Computed values

Compound; Symmetry; System; experiment; Functional; Remark; Result
Hg₅S₃SeTe; R3m; (0001) in-plane biaxial strain of -4.5%; -; PBE+D3; -; atomic volume 27.1 Å³ per atom
MoPtSe₂Te₂; -; two-dimensional (2D) nanosheet; -; DFT-HSE06; doubtful: this k-mesh is coarse for a metal; workfunction 4.44 eV
bcc elemental silver; -; -; Ag (Fm-3m): volume = 17.05 Å³/atom (293 K, diffraction); DFT (LDA); -; atomic volume 16.3 Å³ per atom
SbAlP₂; R3m; -; -; MS2; -; calculated electronic band gap 0.00 eV
Ge; Im-3m; at 0.5 GPa; Ge (Fd-3m) at ambient pressure: volume = 22.63 Å³/atom (298 K, diffraction); WC; -; atomic volume 18.3 Å³ per atom
Mo2Se3Te; P-3m1; P-3m1 order with 6% unlike pairs; -; PBE+D3(BJ); -; E_f -0.57 eV/atom
Si₇C₃; R3m; -; -; DFT-PBE; -; "lattice constant a 3.256 angstrom; c-axis lattice parameter 44.09 angstrom; mass density 2.863 g/cm³; mean nearest-neighbour distance 1.988 angstrom; smallest first-neighbour distance of carbon 1.895 angstrom; longest center-to-vertex distance in the C coordination polyhedron 1.972 angstrom"
Ti₂V₄TaNbSi₈; Amm2; uniaxially strained by -2.4% along [100]; -; DFT-PBEsol; -; "N(E) within ~0.4 eV of E_F 0.622 states/eV per atom; strain energy E_s 1.561 meV per atom; stress along the uniaxial loading direction (positive for tension) -1.210 GPa"
GaAlNP; R3m; in the GaAlNAs lattice; -; DFT-PBE; -; "mean nearest-neighbour distance 2.092 angstrom; mean P-site bond distance (CN = 4) 2.355 angstrom"
AlBN₂; C2/m; -; -; rev-vdW-DF2; -; E_f -0.94 eV/atom
Gd9Co7In14; Fm-3m; -; -; PBE+U; -; magnetization M 2.08 μ_B/atom
In₃GaTe₂Se₂; F222; uniaxially strained by +2% along [001]; -; DFT-r2SCAN; -; "strain energy E_s 1.121 meV per atom; stress along the uniaxial loading direction (positive for tension) 0.620 GPa"
Li2TaAsO6; R3; +1.2% biaxial strain in the (0001) plane; -; DFT-PBE; -; calculated electronic band gap 2.66 eV
Mn3O4; Fdd2; -0.8% uniaxial strain along [001]; unstrained Mn3O4 (hausmannite (alpha), I41/amd): density = 4.84 g/cm³; DFT-PBEsol; -; "lattice constant a 8.163 angstrom; lattice constant b 9.323 angstrom; c-axis lattice parameter 7.919 angstrom; mass density 5.044 g/cm³; mean nearest-neighbour distance 1.908 angstrom; smallest first-neighbour distance of manganese 1.890 angstrom"
Sr₄HgCdGe₂; R-3m; -; -; PET-MAD-S 1.6 (machine-learned potential); without LO-TO splitting; ω_max(Γ) 123 cm^-1
IrAl₂; P4/mmm; uniaxially strained by +0.5% along [110]; -; DFT-PBEsol; -; atomic volume 16.9 Å³ per atom
AlN; Fm-3m; -; "a = 4.05 Å (rock-salt); AlN (point group 6mm, P63mc): density = 3.26 g/cm³"; DFT-PBEsol; -; "lattice constant a 4.055 angstrom; mass density 4.084 g/cm³; mean nearest-neighbour distance 2.027 angstrom; smallest first-neighbour distance of nitrogen 2.027 angstrom; longest center-to-vertex distance in the N coordination polyhedron 2.027 angstrom"
CaC2-type lanthanum dicarbide; -; uniaxially strained by -0.8% along [001]; unstrained LaC2 (I4/mmm): volume = 16.95 Å³/atom (diffraction); MACE-MPA-0 (machine-learned potential); -; atomic volume 17.1 Å³ per atom
δ-Ni2Al3; P-3m1; -; -; PW91; -; N(E) within ~0.2 eV of E_F 0.261 states/eV per atom
Li2FeTe2; P-4m2; +1% biaxial strain in the (001) plane; -; DFT-PBE; not the ground state; "spin polarization near the Fermi level -98.52 %; maximum site-projected spin moment 3.339 μ_B; strain energy E_s 0.790 meV per atom; mean in-plane stress (negative in compression) 0.454 GPa"
HfTa₂TiO₈; Pm; 8 GPa; -; MACE-MPA-0 (machine-learned potential); -; atomic volume 11.5 Å³ per atom
Sr₂ZrTiO₆; P4/mmm; -; -; DFT-PBE; -; atomic volume 13.4 Å³ per atom
In4NPAs2; P-42m; at 1 GPa; -; optB88-vdW; doubtful; N(E) within ~0.2 eV of E_F 0.070 states/eV per atom
InLiO; P4/mmm; -1.5% biaxial strain in the (001) plane; -; DFT-PBEsol; -; strain perpendicular to the (001) plane 0.287 %
beta-tin(II) fluoride; -; uniaxially strained by -1% along [100]; unstrained SnF2 (P212121): volume = 18.11 Å³/atom (diffraction); rev-vdW-DF2; -; atomic volume 17.2 Å³ per atom
HfSiCSn; P3m1; in the GeSiCSn lattice; -; DFT-PBEsol; -; N(E) within ~0.4 eV of E_F 0.470 states/eV per atom
nickel monoaluminide; Amm2; Pm starting geometry; -; DFT-r2SCAN; -; N(E) within ~0.2 eV of E_F 0.493 states/eV per atom
LuOBiS2; P4/nmm; -; -; PBE+D3(BJ)-ATM; -; atomic volume 20.8 Å³ per atom
TiNbSi₂; R-3m; -; -; SevenNet-l3i5 (machine-learned potential); "doubtful: it relaxed to a cell whose proportions differ from the given one's by over 8%; without LO-TO splitting"; ω_max(Γ) 422 cm^-1
PZO; Amm2; uniaxially strained by +1% along [010]; "PbZrO3 (Amm2): a = 4.134, b = 5.89, c = 5.897 Å (diffraction, on the paper's own axes); unstrained PbZrO3 (Pbam): density = 8.3 g/cm³"; DFT-r2SCAN; -; "lattice constant a 4.126 angstrom; lattice constant b 5.955 angstrom; c-axis lattice parameter 6.001 angstrom; mass density 7.803 g/cm³; mean nearest-neighbour distance 2.102 angstrom; smallest first-neighbour distance of lead 2.349 angstrom"
chalcopyrite zinc germanium arsenide; I-42d; uniaxially strained by +1.5% along [001]; unstrained ZnGeAs2 (I-42d): volume = 22.40 Å³/atom (diffraction); PBE+D3(BJ); -; atomic volume 22.7 Å³ per atom
Sb2S3; Pnma; -; formation enthalpy = -34.656 kcal/mol (antimonite, 298 K); LAK; doubtful: it includes the strain energy of another functional's geometry; E_f -0.27 eV/atom